- PtNi₄ in I4/m, -4.5% uniaxial strain along [110]: DFT-PBEsol volume 11.3 Å³/atom
- Al₅AsSb₄ in R3m: r2SCAN+SOC volume 28.1 Å³/atom
- YTlSe2 in P63/mmc, +1% biaxial strain in the (0001) plane: DFT-PBEsol volume 28.1 Å³/atom
- ilmenite sodium niobate: vdW-DF-cx volume 13.0 Å³/atom; vs observed: volume = 12.83 Å³/atom (diffraction)
- CsKAg₂O₄ in C2, -1% biaxial strain in the (001) plane: SevenNet-l3i5 (machine-learned potential) volume 23.3 Å³/atom
- GeAs₂S₂Te₂ in R3m: DFT (LDA) volume 22.6 Å³/atom
- Ag4Pb2S2Te3Se in P1: DFT (LDA) volume 28.4 Å³/atom
- In2SnS in I-42d: r2SCAN+rVV10 volume 30.5 Å³/atom
- Li3AgCl4 in I-42m: HISS volume 21.9 Å³/atom
- Mg2Zn3S4Se in I-4m2: PBE0+SOC volume 21.6 Å³/atom
- BaLa₂Ru in R3m: MACE-MPA-0 (machine-learned potential) volume 39.5 Å³/atom
- LaNiCuSi₂ in I4̄m2: DFT-r2SCAN volume 16.6 Å³/atom
- Sn₄Ge₇Si in P3m1, -2% biaxial strain in the (0001) plane: DFT-r2SCAN volume 25.7 Å³/atom
- MgTiAuAg in F4̄3m: EAM (force field) volume 18.4 Å³/atom
- strontium stannate (SrSnO₃) in R3̄: vdW-DF volume 16.0 Å³/atom; vs observed: SrSnO3 (Pnma): volume = 13.13 Å³/atom (diffraction)
- Al₂BiSbTe₄ in P2/m, at 3 GPa: DFT (LDA) volume 25.5 Å³/atom